Computed values

Ge2N2O (010) surface in Cmc21, thickness t = 8.7 Å; PBEsol; ionization potential (IP) 6.62 eV
Ga2BiSbTe6, sheet; PBE (remark: doubtful); ionization potential (IP) 5.12 eV
GeSiO4 (001) surface in P21, thickness t = 7.0 Å; HSE06@PBE; ionization potential (IP) 9.46 eV
tetragonal barium peroxide (110) surface, thickness t = 16.0 Å; PBEsol; ionization potential (IP) 3.21 eV
SnGe2Sb6Se6Te6, nanosheet; HSE06@PBE (remark: doubtful); ionization potential (IP) 5.37 eV
cuprite cuprous oxide (111) surface, thickness t = 4.9 Å; LDA+U; ionization potential (IP) 5.82 eV [experimental value: ionisation energy 5.78 eV ((111) face, 90 K, 6 eV laser photoemission)]
Ga3Te2Se, sheet; HSE06+D3(BJ) (remark: doubtful); ionization potential (IP) 5.65 eV
SiGeAsP, nanosheet; PBE0@PBE; ionization potential (IP) 6.24 eV
NaYbS2 in R-3m, (11-20) surface, 3.9 Å film; HSEsol (remark: 4f levels left out); ionization potential (IP) 6.49 eV
Al3P2As, (100)-oriented film, approx. thickness: 8 Å, orientation: {110} (parent cubic basis); PBEsol; ionization potential (IP) 5.65 eV
W2S3Se in P2/m, nanosheet, 2L; HSE06; ionization potential (IP) 5.89 eV
Ga3As2Sb in Imm2, (010) surface, 18.5 Å film; revTPSS; ionization potential (IP) 4.54 eV